First-principles data

cubic BAs in F-43m, No. 216, at 10 GPa by revPBE → theoretical min. direct gap 3.416 eV [measured: BAs (zinc blende, F-43m) at ambient pressure: smallest direct gap = 4.12 eV (300 K, spectroscopic ellipsometry)]
half-Heusler LiZnAs in F-43m, -3% biaxial strain in the (001) plane, other dimensions held by HSE06@PBE → theoretical min. direct gap 1.859 eV [measured: unstrained LiZnAs (F-43m): band gap = 1.5 eV (direct)]
HfSiC2 in R3m, No. 160 by PBE0 → theoretical min. direct gap 2.793 eV
CsZnCl3 in Pm-3m by GW (G0W0 from PBE) → theoretical min. direct gap 3.326 eV